When the (0001) surface of β-Ge3N4 (P63/m) (7.7 Å film) is calculated with PBE+D3, the ionization potential is 5.88 eV.
We ran optB88-vdW on the (010) surface of BiInS3 (P2_1/m) (3.9 Å film) and found that its ionization potential is 5.95 eV.
We ran r2SCAN on GeSi2 (P3m1) (remark: doubtful: it includes the strain energy of another functional's geometry) and found that its formation energy is 0.02 eV/atom.
When the (111) surface of fluorite-type CoSi2 (Fm-3m) (9.3 Å film) is calculated with PBEsol, the work function is 5.23 eV. When CoSi2 (Fm-3m) is measured, the work function is 4.4 eV.
When a substitutional Cd impurity at the Al site (CdAl) in AlO3Y (R-3c) (25% Cd) is calculated with PBEsol, the net spin moment of the cell is 0.996 μB and the largest spin moment on one atom is 0.109 μB.
We ran PBE on the (111) surface of L12 Al3Hf (Pm-3m) (11.7 Å film) and found that its work function is 4.39 eV.
When rock-salt GaN is calculated with LDA, the volume is 9.2 Å³/atom. In the lab, GaN (P63mc) shows a volume of 11.52 Å³/atom (diffraction).
We ran RPBE+D3 on the (11-20) surface of GaIn2Sb3 (P3m1) (9.0 Å film) and found that its electron affinity is 3.52 eV.
When a sheet of gamma-InSe (R3m) (1 layer) is calculated with PBE+D3(BJ), the formation energy is -0.41 eV/atom.
When a two-dimensional structure of HfSeTe is calculated with rSCAN, the ionization potential is 4.89 eV.
When a sheet of InS (C2/m) (1 layer) is calculated with PBEsol+D3(BJ), the electron affinity is 3.75 eV.
We ran rev-vdW-DF2 on a sheet of PAsO4 (Pnma) (2 layers) (remark: doubtful) and found that its electron effective mass is 1.07 m_e.
We ran PBE on the (100) surface of Ag2Y (I4/mmm) (5.4 Å film) and found that its density of states within about 0.2 eV of the Fermi level is 0.815 states/eV per atom.
We ran HSE06@PBE on the (11-20) surface of ferroelectric LiNbO3 (R3c) (7.8 Å film) and found that its electron affinity is 3.44 eV. As measured, LiNbO3 (R3c) has an electron affinity of 1.5 eV.
We ran PBEsol on the (001) surface of Ni3Sn4 (C2/m) (5.0 Å film) and found that its work function is 4.42 eV.
When the (11-20) surface of AlH6La (R-3m) (9.7 Å film) is calculated with PBEsol, the ionization potential is 5.21 eV.
We ran PBEsol on NbV3O10 (Pm) (remark: doubtful: it relaxed to a cell whose proportions differ from the given one's by over 8%) and found that its formation energy is -2.38 eV/atom.
We ran PBE on a neutral Al-on-Sn antisite (AlSn) in AlMo2SnTi4 (R-3m) (32-atom cell, from the pure elements) and found that its formation energy is -0.25 eV.
We ran PBEsol on the neutral H interstitial (H_i) in Mg3MnO4 (Pm-3m) (32-atom cell) and found that its net spin moment of the cell is 1 μB and its largest spin moment on one atom is 4.236 μB.
When the (010) surface of PdNiGe2 (Pmc21) (12.0 Å film) is calculated with r2SCAN, the density of states within about 0.2 eV of the Fermi level is 0.449 states/eV per atom.
We ran PBEsol on CrCuInRu (P4mm) (remark: not the ground state) and found that its volume is 14.7 Å³/atom.
When the (11-20) surface of AuSbTe2 (R3m) (6.2 Å film) is calculated with PBE, the mean distance to the nearest neighbour is 2.800 Å, the distance between the film's outermost nuclei is 4.364 Å and the shortest distance between two atoms is 2.693 Å.
When Pb2W (P6_222) is calculated with PBE, the density of states within about 0.2 eV of the Fermi level is 0.724 states/eV per atom.
We ran rVV10 on Cl3Y (C2/m) (remark: doubtful) and found that its electron effective mass is 1.18 m_e.